Calculated properties

Task: estimate the r²SCAN result for NaMn2Te3 (C2/m, monoclinic).
Answer: rigidity modulus 10 GPa and Young modulus 25 GPa

Q: What does r²SCAN give for SiSeS (P3_221, trigonal)?
A: The formation energy is -0.6 eV/atom.

Q: What does r²SCAN give for SrTcO3 (I4/mcm, tetragonal)?
A: The net magnetization is 0.0 μ_B/atom.

Q: What does r²SCAN give for KScVO4F (Pna2_1, orthorhombic) (temperature: 1000, phases: crystal)?
A: The AIMD crystal volume at 1000 K is 16.78 Å³/atom.

Q: What does r²SCAN+rVV10 give for Cs6Ta5ReOCl4F30 (P1, triclinic)?
A: The crystal density is 4.78 g cm⁻³, the energy relative to competing phases is 38 meV per atom and the atomization energy per atom is 5.12 eV/atom.

Task: estimate the r²SCAN result for Hg3In2 (I-43d, cubic).
Answer: spectral width of the hyperbolic region 0.00 eV, chroma in the L*a*b* color space 1, CIE L* 90, CIELAB a* -1, b* 0.0 and lowest plasma energy ħω_p over all polarisations 3.92 eV

Task: estimate the r²SCAN, for the best-conducting or the mean polarisation result for La5Bi2O12 (C2/m).
Answer: photon energy for an interband contribution of 1 to the imaginary permittivity (light polarized along the best-conducting direction or polarization-averaged) 2.75 eV and first plasmon energy Ep (best-conducting or mean polarisation) 0.98 eV

Q: What does r²SCAN+D4 give for WSiP3 (P-3m1, trigonal)?
A: The crystal density is 5.67 g cm⁻³ and the energy relative to competing phases is -1 meV per atom.

Task: estimate the perturbation theory (r²SCAN) result for RbCu2VTe4 (Ama2, orthorhombic) (temperature: 300, bands: hse06, carriers: electrons, doping: 19).
Answer: high-frequency dielectric constant used as input to AMSET 8.1

Q: What does r²SCAN+rVV10 give for KBaCu2Sb2 (P4mm, tetragonal)?
A: The net magnetization is 0.0 μ_B/atom.

Task: estimate the r²SCAN result for CuNiSe2 (P-3m1, trigonal).
Answer: volume per atom 16 Å³/atom

Q: What does r²SCAN+rVV10 give for KGeAs (P63mc)?
A: The bulk modulus K is 38 GPa.

Q: What does DD-r²SCANH with spin-orbit coupling give for MgCdSn2P4 (I-4)?
A: The calculated VBM–CBM gap is 1.9 eV.

Q: What does r²SCAN give for Ba2TaMoO6 (P4/mmm)?
A: The lowest plasma energy ħω_p over all polarisations is 0.02 eV, the intermediate-to-maximum principal plasma frequency ratio is 1, the fraction of incident solar radiation absorbed by a flat surface is 65 %, the visible light transmittance of a film 10 nm thick is 58 %, the plasmonic quality factor −ε1/ε2 at 633 nm is 0.44 and the spectral reflectance at 633 nm is 61 %.

Task: estimate the r²SCAN result for the (110) facet of ScMnCo4Al2 (I4_1/amd, tetragonal).
Answer: work function φ 4.3 eV

Q: What does r²SCAN+rVV10 give for LiCu4B10C10N10I5 (Pm, monoclinic)?
A: The crystal density is 3.56 g cm⁻³, the energy relative to competing phases is 32 meV per atom and the atomization energy per atom is 6.12 eV/atom.

Q: What does r²SCAN+rVV10 give for K3CuO2F2 (Immm, orthorhombic)?
A: The net magnetization is 0.0 μ_B/atom.

Task: estimate the r²SCAN+rVV10 result for LiLuMg2Cd4Te8 (P-3m1, trigonal).
Answer: crystal density 5.41 g cm⁻³ and atomization energy per atom 3.04 eV/atom

Q: What does r²SCAN give for the (321) facet of palladium aluminate (I-42d, tetragonal) (remark: may be polar)?
A: The surface energy σ is 1.5 J/m^2.

Task: estimate the Boltzmann equation in the hybrid HSE06 result for Mg8Ni3Mn2O13 (P1) (temperature: 300).
Answer: HSE06-BTE average phonon linewidth normalized by frequency at room temperature 1.40 %

Task: estimate the r²SCAN result for Sm3O3(PO4) (P21/c).
Answer: crystal density 5.63 g cm⁻³ and energy relative to competing phases 137 meV per atom

Task: estimate the r²SCAN+rVV10 result for BaPr3Cu4 (Pmmm, orthorhombic).
Answer: volume per atom 27 Å³/atom

Task: estimate the r²SCAN result for Nb2Ni (Fmmm, orthorhombic).
Answer: formation energy -0.1 eV/atom

Q: What does r²SCAN give for OsGaAl2 (P42/mnm)?
A: The rigidity modulus is 82 GPa and the Young modulus is 204 GPa.

Task: estimate the r²SCANh result for HT-lithium cobalt oxide.
Answer: formation energy -1.8 eV/atom
In experiments on LiCoO2 (R-3m), the formation enthalpy is -679.6 kJ/mol, or -1.761 eV/atom (powder, 300 K).

Task: estimate the r²SCAN, from the optical spectrum result for Ca3YCu4O8 (I4/mmm).
Answer: free-carrier plasma frequency ωp 2.90 eV

Q: What does r²SCAN's bands fitted to HSE06's (with spin-orbit coupling) give for antiperovskite K3OI (temperature: 900, bands: hse06, carriers: holes, doping: 19)?
A: The HSE06+SOC band gap of the bands used is 2.29 eV.

Task: estimate the isotropic Eliashberg theory in r²SCAN result for Ti2TcRu (Fm-3m, cubic) (spin-orbit: if heavy).
Answer: Tc from the isotropic Eliashberg equations using r2SCAN with any SOC correction applied 0.0 K

Q: What does Boltzmann equation in r²SCAN give for FeAl3N4 (P6_3mc, hexagonal) (temperature: 300)?
A: The ⟨Γ/ω⟩ (phonon BTE, r2SCAN, 300 K) is 0.27 % and the relative coherence contribution to the lattice thermal conductivity at room temperature (BTE, r2SCAN) is 0.40 %.

Q: What does r²SCAN give for the (0001) surface of BaSnIr2O6 (P63/m)?
A: The ionisation energy is 1.2 eV.

Task: estimate the r²SCAN result for ZnBe3Te4 (I-42m, tetragonal).
Answer: bulk modulus K 57 GPa

Task: estimate the r²SCAN result for the (141) facet of BeGa4S7 (Imm2, orthorhombic).
Answer: surface energy σ 0.6 J/m^2